DD-PBE0 on HSE06 geometries run on low quartz (silicon dioxide), complex formed by hafnium replacing silicon and an oxygen-site vacancy, charge +1, spin 1/2, about C1 symmetry, nucleus: O with 2 Si at 1.59 to 1.64 Å, 1.59 Å from the atom with the most spin (remark: this charge is never the stable one) finished: isotropic ¹⁷O hyperfine coupling a = -54.3 MHz, axial ¹⁷O hyperfine coupling b (A∥ = a + 2b) = -9.61 MHz, quadrupole coupling eQVzz/h of ¹⁷O = -5.19 MHz, net spin on the atom (in its Voronoi cell) = 0.063 electrons
rev-vdW-DF2 run on H₂* + Cl* → HCl* + H* on Rh(111) (4.0 Cl/nm² precoverage), in-plane cell area 1.01 nm² (remark: this method missed its lab check on clean surfaces' barriers; a stray imaginary mode, so a lower structure may lie near; DFT didn't follow the whole path; the clean surface's value is doubtful; it binds differently on the clean surface; the top lies below the separated reactants or products) finished: energy of the transition state less that on the clean surface, both relative to the gas = -0.54 eV
DFT-HSE06 run on near-interface oxygen vacancy in a-HfO₂/a-In₃GaZn₂O₈, 2.5 Å deep in the a-In₃GaZn₂O₈ layer measured from interface 1, bonded to 3 In and 1 Zn (remark: one site in one model; shallow levels aren't counted; a lower structure may be missing) finished: stable charge across the gap of amorphous In3GaZn2O8 = 2 e
rev-vdW-DF2 run on orthorhombic rhodium silicide(201) surface (space group Pnma), outer planes as cut: Si/Si/Rh/RhSi at depths of 0.0/0.4/0.7/1.0 Å, axes: 5.6 × 3.1 × 6.4 Å (remark: not checked against measurements) finished: work function = 5.05 eV
ωB97M-V//ωB97X-D3(BJ) run on gaseous B(CO), name: carbonylboron (remark: not checked against measurements) finished: vertical ionization energy = 9.82 eV, adiabatic ionization energy = 8.39 eV, vertical electron affinity = 1.75 eV, adiabatic electron affinity = 1.88 eV, anion vertical detachment energy = 1.97 eV
RPBE run on cubic AgInLi₂ (space group F4̄3m) finished: lattice constant a = 6.699 Å; vs expt.: a = 6.572 Å (diffraction)
transition-state theory on PBEsol with r²SCAN+rVV10's prefactor run on one adsorbed Ru atom on a (111)-oriented Ir substrate compressed by 1.5% along both in-plane directions (remark: not checked against measurements) finished: rate per path of hopping in the easiest direction (25 °C) = 6e+07 s⁻¹, rate per path of hopping in the easiest direction (100 °C) = 4.9e+08 s⁻¹, rate per path of hopping in the easiest direction (250 °C) = 5.4e+09 s⁻¹, rate per path of hopping in the easiest direction (400 °C) = 2e+10 s⁻¹
CCSD(T)//PBE0-D3(BJ) run on gas-phase reaction BMe2(NiPr2) → BMe2(NHiPr) + propene (remark: not checked against measurements) finished: activation enthalpy at 298 K (one step) = 341.0 kJ/mol
r²SCAN+rVV10//rev-vdW-DF2 run on SiCl₂OC(CH₃)(CHC(CH₃)(O))* → SiClOC(CH₃)(CHC(CH₃)(O))* + Cl* on the Si-terminated PtSi(011) surface (b < a < c) (remark: the same calculation in rev-vdW-DF2 missed its lab check; the barrier may be far too high, as the path may not begin at the reactant's lowest pose) finished: activation barrier from the adsorbed reactant = 0.49 eV
optB88-vdW//rev-vdW-DF2 run on elementary step H₂O₂* → 2OH* on the Mo(110) surface (remark: the same calculation in rev-vdW-DF2 missed its lab check; no saddle, as the path falls straight to the products; a reactant or product has no intact minimum) finished: energy of the proposed path's top relative to the gas-phase reactant = -1.99 eV
DFT-r2SCAN run on a-InGaZnO₄ (cooling rate 270 K/ps), O atom (bonded to 2 In and 2 Zn; to 3 In and 1 Zn without the defect; 3.44 Å from the defect) at interstitial H (charge +1; as a hydroxyl; nearest metals Zn at 2.6 Å, Zn at 2.6 Å, Zn at 2.7 Å, In at 2.9 Å and Ga at 3.1 Å) (remark: not checked against measurements; a learned potential made the glass; without the cell's charged background, about 0.2 eV higher per unit of positive charge; with the core hole its sign may differ) finished: initial-state O 1s binding-energy shift (relative to its element's mean in the defect-free film) = 0.16 eV, initial-state O 1s binding-energy shift (relative to the same atom without the defect) = 0.27 eV
CCSD(T)//ωB97X-D3(BJ) run on gas-phase dissociative ionization e⁻ + SiH2(OMe2) → SiH2⁺ + Me2O + 2 e⁻ (remark: not checked against measurements) finished: thermochemical threshold energy at 0 K = 9.93 eV